According to DFT (PBE), orthorhombic YCoB4 (#55) has a largest spin moment on one atom of 0.000 μB. At the PBE+D3(BJ) level, TaMo3Se8 (P-6m2) (-1.6% biaxial strain in the (0001) plane) (remark: doubtful) shows a density of states within about 0.4 eV of the Fermi level of 0.216 states/eV per atom. According to DFT-LDA, rhombohedral Li3Fe3PdO8 (#166) ((0001)-plane biaxial strain: +1.6%) has a density of states within about 0.4 eV of the Fermi level of 0.613 states/eV per atom, a spin polarisation near the Fermi level of -9.68 % and a largest spin moment on one atom of 3.815 μB. At the PET-OMAD-S (machine-learned potential) level, trigonal Ga2NP (#156) shows a lowest optical phonon at the zone centre (negative if imaginary) of 90.27 cm⁻¹. At the HSE06@PBE level, rhombohedral NaLiNb2O6 (#146) (+2.25% [0001]/[1-100] shear strain) shows a computed band gap of 5.05 eV. According to PBE+SOC, tetragonal Pd3As (#82) has a density of states within about 0.4 eV of the Fermi level of 0.442 states/eV per atom. According to DFT (PBE), Zr3GeO8 (P2/m) has a lowest optical phonon at the zone centre (negative if imaginary) of 95.62 cm⁻¹. When SnSe2 (P-3m1) is measured, the volume is 25.73 Å³/atom (diffraction). At the DFT-LDA level, CdI2-type tin diselenide shows a volume of 24.5 Å³/atom.